Computed values

Q: What does rev-vdW-DF2 give for Ge4SSe3 in Pm (+0.5% biaxial strain in the (001) plane)?
A: The lattice constant a is 4.394 Å, the lattice constant b is 3.861 Å, the lattice constant c is 10.91 Å, the density is 5.020 g/cm³, the mean distance to the nearest neighbour is 2.541 Å and the shortest distance from Ge to its first shell of neighbours is 2.432 Å.

Q: What does revPBE give for CSi2O6 in C2, monoclinic?
A: The hole mass (harmonic mean over directions) is 2.829 m_e.

Task: estimate the MACE-MPA-0 (machine-learned potential) result for VRuSi in F-43m, cubic.
Answer: bulk modulus 184 GPa

Task: estimate the PBEsol+U result for ZrSiO4 in F-43m.
Answer: volume 23.3 Å³/atom
As measured, ZrSiO4 (I41/amd) has a volume of 10.90 Å³/atom (diffraction).

Q: What does r2SCAN meta-GGA give for Ba3ZrTi2O9 in P4/mmm?
A: The calculated band gap is 2.21 eV.

Task: estimate the DFT (PBEsol) result for Sn3SeTe2 in I4/mmm.
Answer: density 6.468 g/cm³, mean distance to the nearest neighbour 3.029 Å, lattice constant a 4.376 Å, lattice constant c 18.51 Å and mean distance from the Sn site to its 6 nearest neighbours 3.093 Å

Q: What does PBE+D3(BJ) give for Mo2SSe3 in P3m1, trigonal ((0001)-plane biaxial strain: -0.75%) (remark: doubtful)?
A: The mean electronic relative permittivity is 14.05 and the long-wavelength refractive index (mean over directions) is 3.748.

Task: estimate the r2SCAN meta-GGA result for Ti2CoAl3 in P4mm, tetragonal (at 2.5 GPa).
Answer: volume 14.3 Å³/atom

Task: estimate the rev-vdW-DF2 result for SnGeO2 in Cmc21 (at 3 GPa).
Answer: hole mass (harmonic mean over directions) 1.050 m_e

Task: estimate the DFT (PBEsol) result for InN (indium nitride) ((11-20)-plane biaxial strain: -1%).
Answer: lowest optical phonon at the zone centre (negative if imaginary) 82.40 cm⁻¹

Task: estimate the PET-MAD-S 1.6 (machine-learned potential) result for LuH3O3 in P63 (-3% biaxial strain in the (11-20) plane) (remark: doubtful).
Answer: volume 8.0 Å³/atom

Q: What does DFT (PBEsol) give for Mg2LaTe3F in P-6m2, hexagonal ((0001)-plane biaxial strain: +1.6%)?
A: The lattice constant a is 4.290 Å, the lattice constant c is 11.11 Å, the density is 5.529 g/cm³, the mean distance to the nearest neighbour is 2.823 Å, the shortest distance from Mg to its first shell of neighbours is 2.953 Å and the longest distance from Mg to its first shell of neighbours is 2.996 Å.

Task: estimate the DFT (PBEsol) result for Y2ScAlN4 in R-3m, rhombohedral (ordering with R3m symmetry, 40% of pairs unlike).
Answer: energy relative to the R3m order with 20% unlike pairs -8.292 meV/atom

Q: What does DFT (PBEsol) give for ThCr2Si2-type LaCo2P2?
A: The formation energy is -1.08 eV/atom.

Task: estimate the PBE+D3(BJ) result for 4H-SnS2 in P63mc.
Answer: energy relative to the Fd-3m structure -3.99 meV/atom

Q: What does r2SCAN+D3(BJ) give for InAlO3 in R3m?
A: The volume is 11.7 Å³/atom.

Q: What does DFT-LDA give for Sr2ZrHfO6 in Amm2, orthorhombic (remark: doubtful: it includes the strain energy of another functional's geometry)?
A: The formation energy is -3.78 eV/atom.

Q: What does DFT-LDA give for Ti2PBr in P-6m2, hexagonal?
A: The density of states within about 0.2 eV of the Fermi level is 0.632 states/eV per atom and the mean Fermi velocity is 2.209 10⁵ m/s.

Task: estimate the DFT (PBEsol) result for Hf3NbO8 in Pm-3m, cubic (at 1.5 GPa).
Answer: volume 10.5 Å³/atom

Q: What does DFT-LDA give for Sr2TiPbO6 in P4/mmm, tetragonal?
A: The volume is 13.0 Å³/atom.

Task: estimate the WC result for RuNi2Ge in Fm-3m.
Answer: density of states within about 0.2 eV of the Fermi level 1.344 states/eV per atom and mean Fermi velocity 1.684 10⁵ m/s

Q: What does r2SCAN meta-GGA give for cubic ceria?
A: The volume is 13.4 Å³/atom.
Measurements on it find a volume of 13.18 Å³/atom (298 K, diffraction).

Q: What does PET-OMAD-S (machine-learned potential) give for Sn2SSe in R-3m, rhombohedral (ordering with R-3m symmetry, 25% of pairs unlike)?
A: The formation energy is -0.45 eV/atom.

Q: What does PET-MAD-S 1.6 (machine-learned potential) give for InGa2AlAs4 in R3m (-3% uniaxial strain along [0001], other dimensions held)?
A: The energy relative to the unstrained cell is 9.141 meV/atom and the uniaxial stress, positive in tension is -4.110 GPa.

Task: estimate the PBE+D3(BJ) result for AlB5P6 in Amm2, orthorhombic (at 1 GPa).
Answer: lattice constant a 6.640 Å, lattice constant b 3.271 Å, lattice constant c 17.47 Å, density 2.336 g/cm³, mean distance to the nearest neighbour 1.878 Å and shortest distance from B to its first shell of neighbours 1.782 Å

Q: What does EAM (force field) give for CoPtCu in P3m1, trigonal (+1.6% biaxial strain in (0001), no Poisson relaxation)?
A: The energy relative to the unstrained cell is 7.793 meV/atom and the mean in-plane stress, positive in tension is 6.082 GPa.

Task: estimate the DFT (PBEsol) result for ZrCo6Ge4Si2 in P-6m2, hexagonal.
Answer: volume 12.5 Å³/atom

Task: estimate the SevenNet-0+D3(BJ) (machine-learned potential) result for InAlSb2 in R3m, rhombohedral.
Answer: lowest optical phonon at the zone centre (negative if imaginary) 45.06 cm⁻¹

Q: What does DFT (PBE) give for MgGeO3 in C2/m (remark: doubtful)?
A: The hole mass (harmonic mean over directions) is 7.601 m_e.

Task: estimate the CHGNet 0.3.0 (machine-learned potential) result for RbLaTiO4 in I4mm, tetragonal ((100)-plane biaxial strain: -0.8%).
Answer: energy relative to the unstrained cell 0.791 meV/atom and mean in-plane stress, positive in tension -0.907 GPa

Q: What does rev-vdW-DF2 give for GaScB2N4 in P3m1?
A: The density of states within about 0.2 eV of the Fermi level is 0.605 states/eV per atom.

Task: estimate the PBE+D3(BJ) result for 3R-tantalum disulfide.
Answer: density 7.246 g/cm³, mean distance to the nearest neighbour 2.466 Å, lattice constant a 3.300 Å, lattice constant c 17.87 Å and mean distance from the Ta site to its 6 nearest neighbours 2.467 Å
Experiment gives it a = 3.32, c = 17.9 Å (3R). Experiment gives TaS2 (hexagonal, P63/mmc) a density of 6.86 g/cm³.